CsLuCdTe3 (Cmcm): theory against experiment

Volume: measured: 36.40 Å³/atom (293 K, diffraction) | calculated: r2SCAN 37.53 Å³/atom; HSEsol 35.94 Å³/atom; PBEsol 35.58 Å³/atom; r2SCAN+rVV10 36.1 Å³/atom; optB88-vdW 37.27 Å³/atom; PBE 38.4 Å³/atom; HSE06 37.93 Å³/atom; MACE-MPA-0 (machine-learned potential) 37.91 Å³/atom
Density: measured: 6.106 g/cm³ (orthorhombic, X-ray density) | calculated: r2SCAN 5.92 g/cm³; r2SCAN+rVV10 6.16 g/cm³; HSEsol 6.17 g/cm³; PBE 5.79 g/cm³; HSE06 5.86 g/cm³